Simulation summary

tetragonal Co3MnLa2As4 in P-4m2, substitutional Ge impurity at the As site (GeAs) (site 2 of 3), 1 in 16 by DFT (r2SCAN) (remark: not the ground state; doubtful: the cells may differ in a second way, such as a distortion that only some of them made, so their differences needn't come from the stated change) => ΔE_sub 0.3 eV
triclinic Pt2VS4Te2 in P-1, neutral missing Pt atom (Va(Pt)), 36-atom cell by HISS => net spin magnetisation per cell 1.263 μB, largest on-site spin moment 1.768 μB
chalcopyrite CuBS2, substitutional Ni impurity at the Cu site (NiCu), 1 in 8 by DD-PBE0 => computed largest Eg near the Fermi energy 1.856 eV, computed E_gap (HOMO-LUMO) 1.856 eV, net spin magnetisation per cell 1 μB, largest on-site spin moment 0.796 μB [experiment: CuBS2 (I-42d): optical gap 3.61 eV (at an unstated temperature, by diffuse reflectance, on a powder)]
Heusler GaNi2Ti in Fm-3m, (110)-oriented surface, 6.2 Å film by SevenNet-l3i5 (machine-learned potential) => surface energy γ 1.3 J/m^2
Rb2LiCrBr6 in P-3m1 by MS1 (remark: doubtful: it includes the strain energy of another functional's geometry) => ΔEf -1.6 eV per atom
Ba3Al4 in Immm by HISS => mean density of states in a window of roughly ±0.2 eV centred on EF 0.743 states/eV per atom
AuSn4, (001) film, about 10 Å thick, with Ag for the outermost Sn by optB86b-vdW => mean density of states in a window of roughly ±0.2 eV centred on EF 0.458 states/eV per atom
orthorhombic Zr3As2 in Pnma, (100)-oriented surface, 10.5 Å film by TASK => workfunction 3.3 eV